| Crystal | Space group | System | Theory | Result | measured |
|---|---|---|---|---|---|
| B20 NiSi | - | -2% biaxial strain in the (001) plane | DFT-HSE06 | atomic volume 11.0 Å3/atom | unstrained NiSi (Pnma): volume 12.10 Å³/atom (diffraction) |
| AlGa3N3As | Cm | - | SevenNet-l3i5 (machine-learned potential) | lowest zone-centre optic mode frequency (negative when imaginary) 72.58 cm-1 | - |
| Nb2Sn | Fmmm | - | MACE-MPA-0 (machine-learned potential) | atomic volume 19.4 Å3/atom | - |
| LuCo2 | I41/amd | - | optB88-vdW | density of states within about 0.4 eV of the Fermi energy 1.250 states/eV per atom; spin polarisation of the electronic states near the Fermi level -37.02 %; highest spin moment of any atom 0.886 Bohr magnetons | - |